formula  space group  system  measured  method  remark  result
C8H28F10N4O2Ti2  P21/c  at 2.5 GPa  -  MS0  not the ground state  calculated minimum direct band gap 1.137 eV
thortveitite-type indium pyrosilicate  -  -1.5% (010) biaxial strain  -  AK13  -  calculated minimum direct band gap 4.391 eV
Cu4Zn2SnGeSe8  C2  at a pressure of 1 GPa  -  DFT-r2SCAN  -  calculated minimum direct band gap 0.197 eV
NaLiRaSnSe4  I-4  -0.8% (001) biaxial strain  -  DD-r²SCANH  -  calculated minimum direct band gap 3.541 eV; median optical excitation energy 7.035 eV
Rb2PbCd2Se4  C2/m  at a pressure of 6 GPa  -  DFT (LDA)  -  calculated minimum direct band gap 1.740 eV
AuS2Cl  C2221  -0.5% uniaxial strain along [100]  -  DD-r²SCANH  -  calculated minimum direct band gap 2.031 eV; median optical excitation energy 3.586 eV
KMg4PAs2  P4/mmm  at 3 GPa  -  GLLB-SC  -  calculated minimum direct band gap 2.243 eV
CdZn4O5  I4/mmm  +2% (001) biaxial strain  -  DFT-HSE06  -  calculated minimum direct band gap 2.902 eV
C26H34N4  P-1  at a pressure of 2 GPa  -  PBE0  -  calculated minimum direct band gap 2.916 eV
HfO2 (hafnium(IV) oxide)  Pmn2_1  under +1.12% shear between [100] and [010]  unstrained HfO2 (monoclinic, P21/c): smallest direct gap = 5.61 eV (powder, 300 K, diffuse reflectance)  TASK  -  calculated minimum direct band gap 5.473 eV
NaSc2SbO6  R3  lattice fixed to that of NaSc2BiO6  -  DFT-HSE06  -  calculated minimum direct band gap 5.158 eV
scheelite-type lutetium vanadate  -  under +2.25% shear between [001] and [100]  unstrained LuVO4 (I41/amd): band gap = 3.8 eV (single crystal)  B3LYP  -  calculated minimum direct band gap 4.385 eV
Mg2Cd3SeSTe3  C222_1  -  -  TPSSh  -  calculated minimum direct band gap 1.951 eV
TiSi3C4  Amm2  -  -  DFT-HSE06  -  calculated minimum direct band gap 2.555 eV
PbGaBO4  Pnma  -  -  B3LYP  -  calculated minimum direct band gap 4.945 eV
Ba2BiTaO6  R-3  under +1.2% shear between [1-100] and [0001]  Ba2BiTaO6 (R-3): band gap = 3.2 eV (film, 40 nm, optical absorption)  DFT-HSE06  -  calculated minimum direct band gap 3.620 eV; ΔE vs. the undeformed cell 0.015 meV/atom; stress in shear 0.308 GPa